Simulation summary

InN (space group F-43m), +3% uniaxial strain along [110], other dimensions held
functional: PET-OMat-S (machine-learned potential)
remark: without LO-TO splitting
highest Γ-point phonon frequency: 421 1/cm
lab value: InN (F-43m): highest zone-centre phonon 457 cm⁻¹ (film, Raman scattering)

HfV2Si3 (space group Cmmm)
functional: PET-OMAD-S (machine-learned potential)
remark: without LO-TO splitting
highest Γ-point phonon frequency: 403 1/cm

ordered Ga0.75Al0.25As (space group Amm2), under an applied pressure of 2 GPa
functional: PBE
remark: without LO-TO splitting
highest Γ-point phonon frequency: 363 1/cm

chalcopyrite CuGaSe2 (space group I-42d), ε_biax = -1.6% in the (001) plane
functional: PBEsol
remark: without LO-TO splitting
highest Γ-point phonon frequency: 250 1/cm
lab value: unstrained CuGaSe2 (chalcopyrite, I-42d): highest zone-centre phonon 273 cm⁻¹ (single crystal, E mode, Raman)

tetragonal SnO, ε_biax = +1.6% in the (100) plane
functional: LDA
remark: without LO-TO splitting
highest Γ-point phonon frequency: 470 1/cm

TiPtSi (space group F-43m)
functional: PBE
remark: without LO-TO splitting
highest Γ-point phonon frequency: 282 1/cm

half-Heusler HfNiSn (space group F-43m)
functional: LDA
remark: without LO-TO splitting
highest Γ-point phonon frequency: 235 1/cm

Ru2B3 (space group P6_3/mmc), ε_biax = -0.5% in the (0001) plane
functional: PBEsol
remark: without LO-TO splitting
highest Γ-point phonon frequency: 732 1/cm

MgGa2GeN4 (space group Pmm2), ε_biax = +1% in the (001) plane
functional: PET-MAD-S 1.6 (machine-learned potential)
remark: without LO-TO splitting
highest Γ-point phonon frequency: 767 1/cm

K2TaSbO6 (space group P4/mmm)
functional: MACE-MPA-0 (machine-learned potential)
remark: without LO-TO splitting
highest Γ-point phonon frequency: 771 1/cm

zinc-blende GaP (space group F-43m)
functional: PBE+D3(BJ)
remark: without LO-TO splitting
highest Γ-point phonon frequency: 357 1/cm
lab value: highest zone-centre phonon 364.2 cm⁻¹ (far-infrared ellipsometry)

Na3ZnYSe4 (space group P-43m)
functional: PBE
remark: without LO-TO splitting
highest Γ-point phonon frequency: 253 1/cm

ordered In0.25Ga0.25Al0.5N (space group P-42m), under an applied pressure of 5 GPa
functional: PBE
remark: without LO-TO splitting
highest Γ-point phonon frequency: 675 1/cm

RuB2 (space group Pmmn), ε_biax = +2.4% in the (001) plane
functional: PBEsol
remark: without LO-TO splitting
highest Γ-point phonon frequency: 752 1/cm

CaH2 (space group Fm-3m), under an applied pressure of 1.5 GPa
functional: vdW-DF-C09
remark: without LO-TO splitting
highest Γ-point phonon frequency: 1001 1/cm

ordered AlSe0.5S0.5 (space group P-6m2), at the lattice parameters of Ga2SeS
functional: PBE+D3(BJ)
remark: without LO-TO splitting
highest Γ-point phonon frequency: 477 1/cm